DFT results

1. ilmenite-type LN, germanium replacing niobium (GeNb), 1/8 substitution: GGA-PBE net μ$_{spin}$ per cell 1 μ_B, largest atomic spin magnetic moment 0.214 μ_B
2. orthorhombic Mo$_2$W$_3$ (010) surface (Fmmm), d$_{slab}$ = 4.4 Å: GGA-PBEsol DOS near E$_F$ (about ±0.2 eV) 1.092 states/eV per atom
3. orthorhombic Pb$_2$SnS$_3$ (100) surface (Immm), d$_{slab}$ = 8.3 Å: r²SCAN calculated smallest valence-to-conduction band gap at the same k-point 1.404 eV
4. AlNb$_2$C MAX phase (10$\bar{1}$0) surface, d$_{slab}$ = 13.5 Å: r²SCAN electron work function 4.0 eV
5. HfSnTe2S2 (P2/m): r2SCAN+D3(BJ) atomic volume 28 Å³ per atom
6. monoclinic Al$_3$Ga$_2$As$_5$ (Cm), neutral arsenic on the gallium site (AsGa) (site 2 of 2), 30-atom cell, μ$_i$ = μ$_i$(pure element): SevenNet-0+D3(BJ) (machine-learned potential) defect formation energy 1.4 eV
7. Hg3Zn2SeTe4 (Cm), neutral Se-on-Hg antisite (site 2 of 3), 30-atom cell, from the pure elements: PW91 (remark: doubtful: it includes the strain energy of another functional's geometry) defect formation energy 1.5 eV
8. In (Fm-3m), (001) surface, 12.0 Å film: GGA-PBE electron work function 3.9 eV; vs experimental value: In (I4/mmm): work function 4.12 eV